First-principles data

EAM (force field) predicts that Ag3Ni (space group Pm-3m) (at the lattice parameters of PtAg3) has a bulk elastic modulus of 117 GPa. SCAN predicts that O7Sr3Zr2 (space group I4/mmm) has a calculated minimum direct band gap of 3.924 eV. revPBE predicts that ordered Na0.5Li0.5NbO3 (space group R3) (ε_biax = -0.8% in the (11-20) plane) has a calculated E_g of 3.10 eV. PBE predicts that Pb2ScNbO6 (space group Amm2) has an average electron effective mass of 0.79 m_0. PBEsol predicts that CuLa2S6Zr (space group Fm-3m) (at the lattice parameters of La2CuTiS6) has an average nearest-neighbour interatomic distance of 2.456 angstrom and an avg. NN distance at the Zr site (6 neighbors) of 2.393 angstrom. PBE0@PBE gives Zr2HfO6 (space group Immm) a calculated E_g of 6.17 eV. PET-OMat-S (machine-learned potential) gives AlCuTi2 (space group P4mm) a formation energy from the elements of -0.24 eV per atom. PBE predicts that quartz (silicon(IV) oxide) (space group P3221) (+1% [0001] uniaxial strain) has a V/N of 13.5 Å³ per atom. In the lab, unstrained SiO2 (P3221) shows a volume of 12.56 Å³/atom (298 K, diffraction).